DFT results

| Formula | Space group | Case | experiment | Method | Remark | Result |
|---|---|---|---|---|---|---|
| TiRhP | No. 62 | - | - | DFT-r2SCAN | - | D_calc 7.359 g/cm3; mean nearest-neighbor separation 2.412 Å; unit-cell parameter a 6.233 Å; lattice parameter b 3.675 Å; c-axis length 7.162 Å; mean distance between the titanium site and the 15 closest atoms 2.877 Å |
| bcc Ar | No. 229 | - | Ar (Fm-3m): band gap 14.2 eV (exciton series limit in absorption and reflection) | GW (G0W0@PBEsol) | - | calculated minimum vertical band gap 13.41 eV |
| SrCaFeH6 | F-43m | - | - | DFT-HSE06 | - | D_calc 3.373 g/cm3; mean nearest-neighbor separation 1.827 Å; unit-cell parameter a 7.201 Å; mean distance between the iron site and the 6 closest atoms 1.620 Å |
| NiPbH6 | No. 166 | -1.2% biaxial strain in the (10-10) plane | - | DFT-r2SCAN | - | E(ε) − E(0) 0.911 meV/atom; average in-plane stress (σ_xx + σ_yy)/2 (tensile > 0) -1.151 GPa |
| Al5N3As2 | No. 139 | - | - | r2SCAN+D4 | doubtful: it includes the strain energy of another functional's geometry | E_f -0.38 eV atom⁻¹ |
| ordered ZnSn0.5Si0.5WO6 | No. 147 | - | - | DFT-PBEsol | - | directional harmonic mean hole mass ⟨1/m_h*⟩⁻¹ 2.128 mₑ |
| NiAgAl2 | Fm-3m | - | - | AM05 | - | E_f -0.28 eV atom⁻¹ |
| RuRhNiIr | No. 35 | - | - | PET-OMat-S (machine-learned potential) | - | V/N 13.8 Å³/atom |
| La4Ga3 | No. 148 | - | - | PET-OMAD-S (machine-learned potential) | - | B_0 53 GPa |
| KAgO2 | No. 47 | - | - | DFT-HSE06 | - | unit-cell parameter a 2.974 Å; lattice parameter b 3.668 Å; c-axis length 5.898 Å; D_calc 4.619 g/cm3; mean nearest-neighbor separation 2.211 Å; shortest Ag nearest-neighbor distance 1.994 Å |
| ZrSnTe4 | No. 36 | +2.25% uniaxial strain along [010] | - | r2SCAN+D3(BJ) | - | V/N 32.4 Å³/atom |
| ordered ZnS0.375Se0.5Te0.125 | No. 123 | - | - | DFT-r2SCAN | - | optical reflectivity at a wavelength of 589 nm 30.57 %; n(589 nm) 3.455; extinction coefficient κ (λ = 589 nm) 0.238; n(193 nm) 1.504; extinction coefficient κ (λ = 193 nm) 2.119 |